DFT results

1. SnPtS2Se2 [Pm], 2D sheet, layer count 2: LDA (remark: doubtful) ionization potential (IP) 5.49 eV
2. HfTi2N3 [P-3m1], (10-10) facet, t_film = 5.3 Å: vdW-DF (remark: doubtful: it includes the strain energy of another functional's geometry) surface energy per unit area 2.67 J/m2
3. Ti2CTe2 [I4/mmm], 2D sheet, 1-layer-thick film: PET-MAD-S 1.6 (machine-learned potential) (remark: doubtful: it includes the strain energy of another functional's geometry) formation energy -0.61 eV/atom
4. ordered ZnSe0.2Te0.8 [R3m], Au_Zn center (site 1 of 5), 1 out of 20: PBEsol substitution energy 1.24 eV
5. AgAl [P-6m2], Va_Al (q = 0) center, 36-site supercell: LDA electronic DOS in a window of about ±0.4 eV centered on the Fermi energy 0.236 states/eV per atom
6. anatase-type SnO2 [I41/amd]: HSE06@PBE theoretical energy band gap 3.25 eV; vs lab value: SnO2 (phase not stated): band gap = 3.5 eV (approximate value, undoped n-type)
7. monoclinic NaNiO2, (100) facet, t_film = 7.5 Å: r2SCAN (remark: doubtful: the cell's symmetry or starting geometry may have kept it from a lower structure) surface energy per unit area 1.52 J/m2
8. GeSi5C5Sn [Cm], Va_Si (q = 0) center (site 5 of 5), 36-site supercell: PBE electronic DOS in a window of about ±0.4 eV centered on the Fermi energy 0.033 states/eV per atom
9. BeZnS2 [P3m1], P_S center (next to 3 Be and 1 Zn), 1-in-18 doping, with -3% equibiaxial strain parallel to (0001): PBE lattice parameter a 3.531 Å, c-axis lattice parameter 6.140 Å, average distance from the dopant site to its 4 nearest neighbors 2.170 Å, atomic volume change ΔΩ/Ω0 0.402 %
10. HfMoN2O2 [C2/m], (110) facet, t_film = 11.2 Å: HSE06@PBE (remark: doubtful: the cells may differ in a second way, such as a distortion that only some of them made, so their differences needn't come from the stated change) theoretical energy band gap 2.75 eV
11. Al2PSb [R3m], neutral P-on-Al antisite (next to 3 P and 1 Sb), 28-atom cell, from the pure elements: PET-MAD-S 1.6 (machine-learned potential) formation energy 2.84 eV
12. CdZn3Se2Te2 [Pm], Cl_Se center (next to 1 Cd and 3 Zn), 1 out of 8: r2SCAN theoretical width of the largest electronic gap close to EF 1.027 eV, theoretical HOMO-LUMO energy gap ΔEHL 0.000 eV
13. TiMo2S4 [C2/m], (010) facet, t_film = 4.7 Å: PBEsol electronic DOS in a window of about ±0.2 eV centered on the Fermi energy 0.442 states/eV per atom
14. ScNi2 [Fd-3m], Lu_Sc center, 1 out of 8: PBE lattice parameter a 6.940 Å, average distance from the dopant site to its 16 nearest neighbors 2.931 Å, atomic volume change ΔΩ/Ω0 0.960 %
15. cubic SrTiO3 [Pm-3m], Ba substituting for Sr, 1 in 8: PBE theoretical width of the largest electronic gap close to EF 1.840 eV, theoretical HOMO-LUMO energy gap ΔEHL 1.840 eV; vs lab value: undoped SrTiO3 (perovskite, Pm-3m): band gap = 3.3 eV
16. BeZn2SSe2 [P3m1], (11-20) facet, t_film = 3.8 Å: PBEsol+D3(BJ) electron affinity 3.09 eV
17. InGaO3 [R3c]: PBEsol bulk modulus B 176 GPa
18. ordered CsBr0.5I0.5 [P4/mmm]: MACE-MPA-0 (machine-learned potential) (remark: without LO-TO splitting) highest optical phonon frequency at Γ 83 cm^-1
19. Ti3WCu4 [I4mm]: vdW-DF-cx formation energy -0.03 eV/atom
20. YB6 [Pm-3m]: r2SCAN+rVV10 electronic DOS in a window of about ±0.4 eV centered on the Fermi energy 0.118 states/eV per atom
21. ordered Sc0.5In0.5N [I4_1/amd], (001) facet, t_film = 9.1 Å: LDA ionization potential (IP) 4.19 eV
22. GeIn2Te4, Te_In (q = 0) center in a sheet, 28-site supercell: r2SCAN electronic DOS in a window of about ±0.4 eV centered on the Fermi energy 0.251 states/eV per atom
23. NaHg [Cmcm], (001) facet, t_film = 10.7 Å: r2SCAN electronic DOS in a window of about ±0.2 eV centered on the Fermi energy 0.382 states/eV per atom
24. Hf3CN2 [P-3m1], B_C center, 1 out of 4: PET-MAD-S 1.6 (machine-learned potential) substitution energy 0.99 eV
25. CoPd [Fd-3m], (001) facet, t_film = 3.8 Å: PBE electronic DOS in a window of about ±0.2 eV centered on the Fermi energy 1.105 states/eV per atom, near-EF spin polarization -65.70 %, max. atomic spin moment ms 2.074 μB
26. double perovskite Ba2ScNbO6, Ti_Nb center, 25% Ti doping: LDA (remark: doubtful: the k-mesh, or the interpolation on it, may be too coarse) total magnetization of the cell 0.011 μB, max. atomic spin moment ms 0.001 μB
27. CdFeO2 [R-3m]: MACE-MPA-0 (machine-learned potential) (remark: doubtful: it relaxed to a cell whose proportions differ from the given one's by over 8%) second-order elastic constant C44 26.73 GPa, Poisson's ratio (Voigt–Reuss–Hill average) 0.413
28. NiCu [P-6m2], Pt_Ni center, 1 out of 18: PBE (remark: doubtful) electronic DOS in a window of about ±0.4 eV centered on the Fermi energy 0.954 states/eV per atom, near-EF spin polarization -9.93 %
29. cubic CaSnO3: HSE06@PBE theoretical energy band gap 3.06 eV; vs lab value: CaSnO3 (orthorhombic perovskite, Pnma): band gap = 4.4 eV
30. InTe [C2/m], (110) surface, 12.4 Å film: WC electron affinity 4.79 eV
31. Nb2Cr2CN [P4mm], (110) facet, t_film = 4.3 Å: r2SCAN average nearest-neighbor distance 2.055 Å, separation of the film's two opposite outermost atomic planes 2.528 Å, min. internuclear distance 1.997 Å
32. ZrTa2C3 [P-3m1], H_i (q = 0) center, 24-site supercell: r2SCAN electronic DOS in a window of about ±0.4 eV centered on the Fermi energy 0.281 states/eV per atom